Calculations on NiCr2Se2S2 [C2/m] with r²SCAN yield a cell volume per atom of 17.6 Å^3/atom. With r²SCAN, we obtain for LaYSn6 [Fm-3m] an E_f of -0.47 eV atom⁻¹. With HSE, we obtain for AgZnP [F-43m] a ρ of 6.31 g/cc and a decomposition energy (negative if stable) of 168 meV atom⁻¹. With r2SCAN+rVV10, we obtain for NaRh2AgBi2 [P-3m1] a computed Eg of 0.00 eV. Calculations on TeO2 (tellurium dioxide) [P212121] with r2SCAN+rVV10 yield an εs of 15.7. Experiment gives TeO2 (paratellurite, P41212) a static permittivity of 23.44 (single crystal, 300 K). Calculations on tetragonal BaO2 [I4/mmm] with an optimally tuned hybrid with spin-orbit coupling yield a computed Eg of 5.13 eV. Calculations on Sc3ReC4 [Immm] with r2SCAN+rVV10 yield a ρ of 6.64 g/cc, a decomposition energy (negative if stable) of 75 meV atom⁻¹, a cohesive energy of 6.99 eV atom⁻¹ and a DOS(EF) of 0.17 per eV per atom. Calculations on cubic perovskite strontium metasilicate with HSE yield a cell volume per atom of 9.7 Å^3/atom. Measurements on SrSiO3 (C2/c) find a volume of 14.87 Å³/atom (293 K, diffraction). Calculations on Li2HgSn [Fm-3m] with r2SCAN+rVV10 yield a net magnetization of 0.00 Bohr magnetons per atom. With r2SCAN+rVV10, we obtain for HgPdPt3S5 [C2] a minimum optical phonon frequency at q = 0 of 26 cm-1 and a top of the phonon spectrum at Γ with the LO–TO correction applied of 457 cm-1. With r2SCAN+rVV10, we obtain for marcasite-type ruthenium ditelluride a net magnetization of 0.00 Bohr magnetons per atom. Calculations on MoS4 [R-3] with r2SCAN, for the best-conducting or the mean polarisation (remark: above a zero of ε1 at 0.63 eV that is too damped to count) yield a lowest plasmon energy ħω_p (highest-conductivity or averaged polarization) of 7.13 eV.